Computed values

Ca2Co4Ge3P (P4mm, no. 99) by r2SCAN+rVV10 (remark: doubtful: it includes the strain energy of another functional's geometry) => energy of formation -0.54 eV per atom
Cd4ZnS4Te (I-4m2) by r2SCAN+SOC => mean electron mass 0.13 electron masses
Sc2SeSi(11-20) slab (R-3m, no. 166), 3.8 Å film by DFT (LDA) => ionization potential 4.52 eV
NiRh4(001) slab (Immm, no. 71), 13.2 Å film by DFT-PBEsol => surface energy 2.82 J/m²
Hf2IrMn (P4/mmm, no. 123) by PET-OMat-S (machine-learned potential) => elastic constant C44 74.88 GPa, Poisson's ratio (Hill average) 0.303, longitudinal speed of sound in a polycrystal 4.435 km/s, transverse speed of sound in a polycrystal 2.358 km/s, elastic Debye temperature 307.7 K
As3Fe3TaTi2 (Amm2, no. 38) by hybrid DFT (HSE06) => volume 13.2 Å³ per atom
Ba5InGa2 (I4/mcm), neutral Ar interstitial, 32-atom cell by DFT (r2SCAN) => density of states within about 0.4 eV of the Fermi level 0.952 states/eV per atom
ordered Hf0.2Ti0.8C(110) slab (I4/mmm, no. 139), 8.7 Å film by DFT-PBEsol => surface energy 1.84 J/m²
dicopper tin trisulfide (Imm2, no. 44) by r2SCAN+SOC => volume 20.0 Å³ per atom [experiment: Cu2SnS3 (Cc): volume = 20.06 Å³/atom (293 K, diffraction)]
CrNSiTi(11-20) slab (R3m, no. 160), 8.7 Å film by DFT (r2SCAN) => surface energy 1.68 J/m²
OSiTi3 (Cmcm, no. 63) by hybrid DFT (HSE06) => density of states within about 0.2 eV of the Fermi level 0.288 states/eV per atom
Ta2BSe2, P substituting for Se in a sheet, 1 in 14 by DFT (r2SCAN) (remark: doubtful) => work function 5.25 eV
CGe4Sn (Cm, no. 8), In atom occupying a Ge lattice site (next to 1 C), 12.5% In by DFT-PBEsol => density of states within about 0.4 eV of the Fermi level 0.227 states/eV per atom
AlN6Sc5(010) slab (Cmmm, no. 65), 6.6 Å film by DFT-PBEsol => surface energy 1.22 J/m²
Rh3W (P6_3/mmc, no. 194), Fe atom occupying a W lattice site, 1 in 6 by DFT-PBEsol => density of states within about 0.4 eV of the Fermi level 0.758 states/eV per atom, spin polarisation near the Fermi level 8.01 %, net spin moment of the cell 4.283 μB, largest spin moment on one atom 3.152 μB
CaIrRhSn2 (P4/nmm, no. 129) by hybrid DFT (HSE06) => density of states within about 0.2 eV of the Fermi level 0.340 states/eV per atom